Crystal, Symmetry, Case, Functional, Remark, Result, lab value
Cu2O, Pn-3m, "interstitial Ru, in the growth that favours it most, with chemical potentials relative to the elements of -0.45 eV for Ru", r²SCAN with HSE06 band edges, a lower state may be missing; the guest may have taken a host atom's site; not checked against measurements, formation energy with Fermi level at valence band top (charge +1) 2.94 eV; formation energy with Fermi level at valence band top (charge 0) 4.10 eV; formation energy with Fermi level in mid gap 3.96 eV, -
aluminum nitride, P6_3mc, "Y_Al at the (10-10) IDB* inversion domain boundary, q = 0", PBEsol on r²SCAN geometries, not checked against measurements, "segregation energy (on the site nearest the fault plane, negative if bound) -0.075 eV", -
reaction Co(acac)3(g) + Si2Cl6(g) + 15/2 H2(g) → CoSi2(s) + 2 CH2CO(g) + 5 C2H4(g) + CO(g) + 6 HCl(g) + 3 H2O(g), -, acac: acetylacetonate, r²SCAN+rVV10//rev-vdW-DF2, "this method missed its lab check, putting depositions too far uphill", electronic reaction energy 10.34 eV; reaction free energy with each gas at 1 bar (200 °C) 3.90 eV; reaction free energy with each gas at 1 bar (300 °C) 2.56 eV; reaction free energy with each gas at 1 bar (400 °C) 1.24 eV, -
m-hafnia, -, "lithium on the hafnium site (LiHf), μi = μi(pure element) for every species", r²SCAN with HSE06 band edges, not checked against measurements, formation energy with Fermi level in mid gap 7.03 eV; most stable charge with Fermi level in mid gap -3 e, -
amorphous oxide with a metal composition of In:Ga:Zn = 4:2:3, -, "Ga atom (bonded to 4 O; 2.39 Å from the defect) at interstitial H (charge -1; as a hydroxyl; nearest metals Ga at 2.4 Å, Zn at 2.6 Å, Zn at 2.8 Å, In at 2.9 Å and Ga at 3.0 Å)", r²SCAN, "such values missed their lab check; a learned potential made the glass; metals trap two of the electrons, and in HSE06 such forms are almost never as stable as charge +1", quadrupole coupling C_Q of ⁷¹Ga 15.5 MHz; field-gradient asymmetry η 0.46, -
the gas-phase protolysis ZrCl4 + HCOOH → Zr(HCOO)Cl3 + HCl, -, -, ωB97M-V//ωB97X-D3(BJ), this method missed its lab check on transition metals' reaction enthalpies, reaction enthalpy at 298 K -2.8 kJ/mol; Gibbs energy of reaction at 100 °C and 1 bar 0.3 kJ/mol; Gibbs energy of reaction at 200 °C and 1 bar 1.2 kJ/mol; Gibbs energy of reaction at 300 °C and 1 bar 2.0 kJ/mol; Gibbs energy of reaction at 400 °C and 1 bar 2.7 kJ/mol, -
the gas-phase dissociation CrO2F⁻ → CrOF⁻ + O, -, -, ωB97M-V//ωB97X-D3(BJ), "not checked against measurements; unsure, as CCSD(T) disagrees; the double hybrid and the other functionals disagree", dissociation energy at 0 K 5.94 eV, -
adsorbed cyclic CH(SiCl3)CHCHCHCH on the CoSi(100) surface exposing both Co and Si, -, -, rev-vdW-DF2, this method missed its lab check, "adsorption energy (negative if bound) -1.58 eV; formation energy (against HCl(g), SiH4(g), CH4(g) and H2(g)) 1.86 eV", -
CH3N(C)CH2CCH2 on Ni(111), -, -, r²SCAN+rVV10//rev-vdW-DF2, the same calculation in rev-vdW-DF2 missed its lab check, "formation energy (against CH4(g), NH3(g) and H2(g)) 5.76 eV", -
the aqueous cleavage of the Si-Si bond of SiH3-SiH3 (a cluster model of silicon) by HF2⁻ with NH4⁺, -, "3 further explicit waters, etchant at 1 mol/L, its parts already together, an alternative to the lowest path found, direct path with no adduct", PBE0-D3(BJ)/SMD//B3LYP-D4, this method missed its lab check, Gibbs energy barrier at 25 °C (largest rise from the reactants or any minimum reached first) 108.4 kJ/mol, -
electron-impact cracking of CuCl(NH3) gas to CuCl⁺ + NH3 + 2e⁻, -, -, r²SCAN-D4//ωB97X-D3(BJ), not checked against measurements, thermochemical threshold energy at 0 K 11.79 eV, -
the gas-phase dissociation TiOI2 → TiOI + I, -, -, CCSD(T)//ωB97X-D3(BJ), not checked against measurements; some of this molecule's thresholds have a large triples correction, bond dissociation energy at 0 K 3.17 eV, -
transition state for Si(OCH3)3(CH2CH2CH3) + Si(OH)2(OSiH3)2 → Si(OCH3)2(CH2CH2CH3)(OSi(OH)(OSiH3)2) + CH3OH in the gas phase, -, singlet path; second reactant: a molecular model of a geminal silanol; surface modeled: silica, ωB97X-D3(BJ), -, H-O distance (forming bond) 1.14 Å; H-O Mayer bond order (forming bond) 0.55, -
rearranged OH-bearing amorphous InGaZnO4 surface at an adsorbed HF coverage of 0.9 nm⁻², -, "reaction HF(g) → HF(surface, split or whole), surface unit cell of 1.16 nm²", r²SCAN+rVV10, not checked against measurements; one patch of a glass that a learned potential made, mean reaction energy (from zero up to this coverage) -1.60 eV, -
1T-hafnium ditelluride, -, -, r²SCAN, "without dispersion, so weakly bound layers or chains may lie too far apart; the lattice has imaginary phonons at 295 K in one or more functionals", lattice constant a 4.009 Å; lattice constant c 7.011 Å, "a = 3.951, c = 6.658 Å"
gas-phase dissociative ionization e⁻ + TiCpH3 → TiCpH2 + H⁺ + 2 e⁻, -, -, CCSD(T)//ωB97X-D3(BJ), not checked against measurements; some of this molecule's thresholds have a large triples correction, thermochemical threshold energy at 0 K 16.08 eV, -